{"compound": "Ag2ZnSiS4", "space_group": "I-4", "system": "-1.5% biaxial strain in the (001) plane", "method": "SevenNet-l3i5 (machine-learned potential)", "volume [Å³ per atom]": 21.2}
{"compound": "CrN", "space_group": "P-6m2", "method": "MACE-MPA-0 (machine-learned potential)", "volume [Å³ per atom]": 8.0, "measured": "CrN (Fm-3m): volume = 8.92 Å³/atom (diffraction)"}
{"compound": "CdHgMgTe4Zn", "space_group": "No. 25", "system": "uniaxial strain ∥ [010]: +1%", "method": "DFT-PBEsol", "volume [Å³ per atom]": 32.4}
{"compound": "InS2Se2Ta2", "space_group": "No. 44", "method": "DFT-PBEsol", "volume [Å³ per atom]": 22.1}
{"compound": "Cd5Mg2Te7", "space_group": "No. 160", "system": "uniaxial strain ∥ [0001]: -1.6%", "method": "DFT-PBEsol", "volume [Å³ per atom]": 33.8}
{"compound": "C11b AlCr2", "space_group": "No. 139", "system": "uniaxial strain ∥ [001]: +1%", "method": "r²SCAN+rVV10", "volume [Å³ per atom]": 12.3}
{"compound": "HfS7SeSn3", "space_group": "No. 160", "method": "DFT (r2SCAN)", "volume [Å³ per atom]": 24.0}
{"compound": "Cs3PbSb3", "space_group": "No. 8", "method": "MACE-MPA-0 (machine-learned potential)", "volume [Å³ per atom]": 47.3}